First-principles data

LiNiO₂ (I4₁/amd, #141) was studied in r²SCAN, where its formation energy equals -1.54 eV/atom. In the lab, LiNiO2 (R-3m) shows a formation enthalpy of -593.2 kJ/mol (powder, 298 K, high-temperature oxide melt drop solution calorimetry).
Within SCAN, AuGaSe₂ (Ibam, #72) (remark: doubtful: it includes the strain energy of another functional's geometry) is found to have a formation energy of -0.23 eV/atom.
Ba2PtNiO6 (Fm-3m) was studied in r²SCAN (remark: doubtful: it includes the strain energy of another functional's geometry), where its formation energy equals -1.74 eV/atom.
Within vdW-DF2, Cu₂ZnPbTe₄ (Aem2, #39) (remark: doubtful: it includes the strain energy of another functional's geometry) is found to have a formation energy of -0.15 eV/atom.
Within GGA-PBEsol, Ta₅Nb₃N₈ (Amm2, #38) is found to have a formation energy of -1.28 eV/atom.
Within RPA@r2SCAN, Zr₄N (Pm-3m, #221) is found to have a formation energy of -0.74 eV/atom.
Within GGA-PBEsol, NiCo₆In (P4/mmm, #123) is found to have a formation energy of 0.12 eV/atom.
Within r²SCAN, VMo2NbO8 (P2/m) is found to have a formation energy of -2.37 eV/atom.